Formula & Symmetry & System & Functional & Volume [Å³ per atom] & lab value \\
\hline
Na3Cu3As2Se2S6 & #1 & - & MACE-MPA-0 (machine-learned potential) & 23.0 & - \\
GdAu2Mg & #225 & - & HSE06 & 21.2 & - \\
Cu2CdIn2Se5 & Cm & - & HSE06 & 25.7 & - \\
W6Si3C2N & #3 & +0.5% equibiaxial strain in (001) & r2SCAN & 13.1 & - \\
Sr2RhCoSi2 & #115 & - & r2SCAN & 24.0 & - \\
C8H18N2O4 & #12 & external pressure of 1 GPa & PET-OMat-S+D3(BJ) (machine-learned potential) & 7.7 & C8H18N2O4 (C2/m) at ambient pressure: volume 8.38 Å³/atom (298 K, diffraction) \\
Ru4Cu3Ag2 & #44 & external pressure of 4 GPa & r2SCAN & 13.5 & - \\
In5GaNAs5 & #8 & - & PBEsol & 24.7 & - \\
NaAgTa2N4 & #5 & C2 site ordering & HSE06 & 15.3 & - \\
WP4 & #15 & - & PBEsol & 16.0 & - \\
MgZnSSe & #160 & - & AM05 & 22.9 & - \\
YbPd2Pt & #123 & -1.6% equibiaxial strain in (001) & SevenNet-0 (machine-learned potential) & 16.8 & - \\
AgF2H & #166 & external pressure of 8 GPa & LDA & 9.9 & - \\
W3CrO12 & #8 & - & MACE-MPA-0 (machine-learned potential) & 14.2 & - \\
ScFeGe & #139 & opposite spins on successive (100) layers & r2SCAN & 16.5 & - \\
ScBi2AlGaN5 & #8 & - & LDA & 14.4 & - \\
CaAgAs & P-6m2 & - & SevenNet-l3i5 (machine-learned potential) & 23.7 & CaAgAs (P-62m): volume 21.32 Å³/atom (diffraction) \\
Ca2TeF2 & #164 & - & SevenNet-l3i5 (machine-learned potential) & 21.9 & - \\
Mg2AlNbO6 & #225 & - & revTPSS & 11.1 & - \\
SrPb4Se4S & #71 & - & PBEsol & 28.2 & - \\
Zr2Ta2CN3 & #44 & - & PBEsol & 11.7 & - \\
PdCu8 & #139 & -1.2% strain applied along the [001] axis & PBEsol & 11.7 & - \\
Mg4Rh2PtAu & #166 & - & SevenNet-0 (machine-learned potential) & 15.9 & - \\
Sc6AlGaO & P4/nmm & - & SevenNet-0 (machine-learned potential) & 18.5 & - \\